Simulation summary

compound	space group	system	theory	remark	result	experiment
In3Ga4As3Sb4	R3m	-	MACE-MPA-0+D3(BJ) (machine-learned potential)	-	V/N 28.7 Å^3/atom	-
WMoTe4	P-6m2	-	LDA	doubtful	m_h* (harmonic average over directions) 1.202 mₑ	-
Ga2Al3P2As3	R3m	+3% uniaxial deformation along [1-100]	MACE-MPA-0+D3(BJ) (machine-learned potential)	-	E_strained − E_unstrained 6.300 meV/atom; tension-positive uniaxial stress 3.128 GPa	-
Mg3Se2S	Cmc21	-	PBEsol	-	m_e* 0.21 mₑ	-
In4Al2P3Sb3	P3m1	-	r²SCAN	-	V/N 28.5 Å^3/atom	-
AgSn2	P6/mmm	-	PBE	-	mass per unit volume 7.726 g/cm^3; mean nearest-neighbour distance 3.057 Å; cell parameter a 5.271 Å; lattice parameter c 3.085 Å; mean bond length between the Sn site and its 11 nearest neighbours 3.252 Å	-
InAlPSb	P3m1	-	PBE	-	electronic DOS in a window of about ±0.2 eV centered on the Fermi energy 0.081 states/eV per atom	-
Na3BrI2	P-3m1	-	WC	-	computed minimum direct band gap 3.508 eV	-
Sr2TiSnO6	I4/m	-4.5% (100) biaxial strain	PBEsol	doubtful	m_e* 0.84 mₑ	-
KMnGeO4	P21	-	PBE+U	-	cell parameter a 5.132 Å; unit-cell edge length b 9.067 Å; lattice parameter c 5.421 Å; lattice angle β of the conventional cell 113.2 deg	-
BiPO4	Cmcm	+0.75% biaxial strain in the (010) plane	PET-OMat-S (machine-learned potential)	-	E_strained − E_unstrained 0.924 meV/atom; avg. in-plane stress (+ = tension) 1.406 GPa	-
WMo	R3	+1% uniaxial strain along [1-100], other dimensions held	PET-OMat-S (machine-learned potential)	-	E_strained − E_unstrained 1.990 meV/atom; tension-positive uniaxial stress 3.836 GPa	-
SnZnO2	C2/m	-	HSE06	-	computed band gap 0.00 eV	-
Li3Bi	P63/mmc	+2.4% uniaxial strain along [11-20], other dimensions held	GW (G0W0@PBE)	-	computed band gap 0.80 eV	unstrained Li3Bi (Fm-3m): band gap = 0.7 eV (thermal gap)
PbSi2Ge3	Cm	-	r²SCAN	-	V/N 24.4 Å^3/atom	-
MnCoSe	F-43m	with the lattice vectors of MnCoTe	PBEsol	-	minimum optical phonon frequency ω_min at the Γ point (imaginary modes negative) 140.7 cm^-1	-
ZrC	P63mc	-	PET-OMat-S (machine-learned potential)	-	V/N 15.4 Å^3/atom	ZrC (Fm-3m): volume = 12.98 Å³/atom (298 K, diffraction)
Ga2AlAs2Sb	Imm2	-	LDA	without LO-TO splitting	maximum zone-center phonon frequency (no LO-TO splitting) 363 cm^-1	-
K3RbSeTe4	Imm2	under biaxial strain of -1.5% in the (001) plane, other dimensions fixed	HSE06	-	computed minimum direct band gap 1.167 eV	-
MoSi7C8	R3m	-0.5% uniaxial deformation along [0001]	GFN1-xTB (tight binding)	-	electronic DOS in a window of about ±0.4 eV centered on the Fermi energy 0.124 states/eV per atom	-
K2SnSe3	P-1	-	LDA	doubtful	m_h* (harmonic average over directions) 0.761 mₑ	-
ordered PdSe1.5S0.5	Pc	external pressure of 3 GPa	PBE	-	electronic DOS in a window of about ±0.4 eV centered on the Fermi energy 0.555 states/eV per atom	-
elpasolite Cs2KInF6	-	-	LDA	doubtful: the k-points may have missed a band edge, or a crossing of bands	m_h* (harmonic average over directions) 1.983 mₑ	-
zinc-blende carborundum	-	-0.5% (001) biaxial strain	Tersoff (force field)	-	E_strained − E_unstrained 0.682 meV/atom; avg. in-plane stress (+ = tension) -2.122 GPa	-
tungsten(IV) sulfide (WS2)	Pa-3	-	rev-vdW-DF2	-	V/N 17.1 Å^3/atom	WS2 (R3m): volume = 17.74 Å³/atom (diffraction)
niobium monoarsenide (NbAs)	I41md	-	HSE03	doubtful: the step to a band edge, which was taken from another method's bands, may not hold here	computed band gap 0.00 eV	band gap = 0 eV (a metal, no gap)
Ni4Cd3Si3	Pm	-	SevenNet-l3i5 (machine-learned potential)	-	minimum optical phonon frequency ω_min at the Γ point (imaginary modes negative) 61.82 cm^-1	-
Nb5CN4	P-6m2	external pressure of 6 GPa	PBEsol	-	electronic DOS in a window of about ±0.2 eV centered on the Fermi energy 0.289 states/eV per atom	-
BaScGa8	C2/m	-	optB86b-vdW	doubtful: it includes the strain energy of another functional's geometry	formation energy from the elements -0.35 eV per atom	-
ordered Ge0.5Si0.5O2	Cmmm	with the lattice vectors of SnSiO4	HSE06@PBE	-	computed band gap 2.89 eV	-
AlB3N2P2	R3m	at 3 GPa	PET-OMat-S (machine-learned potential)	-	V/N 9.9 Å^3/atom	-
NaLaRu2O6	I-42m	-	optB88-vdW	-	net spin moment 0.34 μB/atom	-